Simulation summary

At the DFT-r2SCAN level, V2GaC in P63/mmc (-1.5% biaxial strain in the (0001) plane) shows a unit-cell parameter a of 2.874 Å, a unit-cell parameter c of 12.93 Å, a theoretical density of 6.593 g/cm³, an avg. NN distance rNN of 2.172 Å, a shortest Ga nearest-neighbour distance of 2.689 Å and a longest Ga bond length in the first coordination shell of 2.874 Å. As measured, unstrained V2GaC (MAX phase, P63/mmc) has a = 2.93, c = 12.84 Å. As measured, unstrained V2GaC (P63/mmc) has a density of 6.39 g/cm³ (theoretical density from lattice parameters).
At the TM level, moganite (SiO2) ((100) in-plane biaxial strain of -1.5%) shows a strain energy per atom of 1.752 meV/atom and a mean in-plane stress (negative in compression) of -1.191 GPa.
According to HSEsol, ZrPtGe in F-43m has a calculated bandgap of 1.58 eV.
At the r2SCAN+SOC level, PtCu in P4/nmm shows a formation energy of -0.10 eV per atom.
At the DFT (LDA) level, SrCuSn in P4/nmm shows a volume of 24.0 Å^3/atom.
At the PET-OMAD-S (machine-learned potential) level, CaMgSn in P4/nmm shows a C44 of 24.90 GPa, a Poisson's ratio (Hill) of 0.233, an aggregate compressional wave velocity VP of 4.402 km s⁻¹, an isotropic aggregate VS of 2.598 km s⁻¹ and a Debye temperature (elastic) of 286.8 K.
At the r2SCAN+SOC level, ordered HgGa0.5Al0.5 in C2/m (at the lattice parameters of Zn2GaAl) shows a density of electronic states g(E) within roughly 0.2 eV on either side of the Fermi level of 0.283 states/eV per atom and a mean Fermi speed of 13.02 10⁵ m/s.
At the DFT-PBEsol level, Ca2La4Co3Ni in Cm shows a formation energy of -0.07 eV per atom.
At the AM05 level, CoN in F-43m (pressurized to 3 GPa) shows a calculated bandgap of 0.00 eV.
According to r2SCAN+D4, NaH in P6_3/mmc has a static dielectric constant of 9.0.
At the r2SCAN+D3(BJ) level, Rb2ZrCl6 in R-3 shows a formation energy of -2.34 eV per atom.
According to BEEF-vdW, Mg4Se3Te in R3m has a Debye temperature (elastic) of 238.6 K.
At the PET-MAD-S 1.6 (machine-learned potential) level, zhangpeishanite (BaFCl) shows a volume of 23.5 Å^3/atom. In the lab, BaFCl (P4/nmm) shows a volume of 23.56 Å³/atom (diffraction).
At the MACE-MPA-0 (machine-learned potential) level, Hf2TiPt9 in P-3m1 shows a volume of 16.0 Å^3/atom.
According to DFT-r2SCAN, Sc2NS in R-3m has a ρ0λ within the basal plane of 12.19 10⁻¹⁶ Ω m² and a (ρλ)_c of 22.97 10⁻¹⁶ Ω m².
According to DFT-HSE06, InCrO2 in R-3m has a magnetic moment of 0.75 μB per atom.
At the PBEsol+D3(BJ) level, PbCl4 in I-42m shows a volume of 27.9 Å^3/atom. Experimentally, PbCl4 (C2/c) has a volume of 30.40 Å³/atom (150 K, diffraction).
According to PET-OMat-S (machine-learned potential), Al5N4As in I-4m2 has a formation energy of -1.05 eV per atom.
According to PET-MAD-S 1.6 (machine-learned potential), Ni2AuCd in P4/mmm (+1% strain along [100], no Poisson relaxation) has a lowest zone-center optical phonon frequency (negative if imaginary) of 86.97 cm^-1.
According to DFT (LDA), AuAlS2 in Pccm (remark: doubtful: it relaxed to a cell whose proportions differ from the given one's by over 8%) has a lowest zone-center optical phonon frequency (negative if imaginary) of 44.38 cm^-1.
At the DFT-PBEsol level, rutile SnO2 in P4_2/mnm ((110) in-plane biaxial strain of +1.2%) shows a strain energy per atom of 5.383 meV/atom and a mean in-plane stress (negative in compression) of 5.748 GPa.
According to HSE12s, MgCdPbZnSe4 in I-4 (uniaxial strain ∥ [110]: -1%) has a calculated direct gap Eg,dir of 2.799 eV.
At the PET-OMat-S (machine-learned potential) level, Ta2Cu in I4/mmm (at the lattice parameters of Ta2Pt) (remark: without LO-TO splitting) shows a maximum zone-center phonon frequency (no LO-TO splitting) of 163 cm^-1.
At the MS0 level, InGa3P3As in R3m (under biaxial strain of -1.5% in the (0001) plane, other dimensions fixed) (remark: doubtful: the differences between the cells may be largely numerical noise or rounding) shows a strain energy per atom of 4.619 meV/atom.
According to DFT-PBEsol, RbNaCdSnS4 in I-4 has a lowest zone-center optical phonon frequency (negative if imaginary) of 60.58 cm^-1, an orientationally averaged electronic relative permittivity εr,∞ of 4.846 and a directionally averaged long-wavelength refractive index of 2.201.
At the DFT-r2SCAN level, MgCdZnO3 in P3m1 (uniaxial strain ∥ [1-100]: +0.75%) shows a strain energy per atom of 0.207 meV/atom and a uniaxial stress (tension positive) of 0.703 GPa.
At the r2SCAN+rVV10 level, SrRhF6 in R-3 shows a maximum local spin moment of 0.647 Bohr magnetons.
At the DFT-r2SCAN level, KAgTiF6 in P312 (remark: doubtful) shows an effective mass of electrons of 6.88 m₀.
At the MACE-MPA-0 (machine-learned potential) level, AlRh2Si in P4/mmm shows a lowest zone-center optical phonon frequency (negative if imaginary) of 65.97 cm^-1.
At the MS2 level, Ga2AlAsSe2S in Cm shows a directionally averaged hole effective mass (harmonic mean) of 0.613 m₀ and a formation energy referenced to the Cm phases of Ga2AlAsSe3 and Ga2AlAsS3 of -9.198 meV/atom.
According to PET-OMat-S (machine-learned potential), Hg6S3Se2Te in P-4m2 has a volume of 29.8 Å^3/atom.
According to SevenNet-l3i5 (machine-learned potential), AuPbAs in P3m1 has a formation energy of -0.06 eV per atom.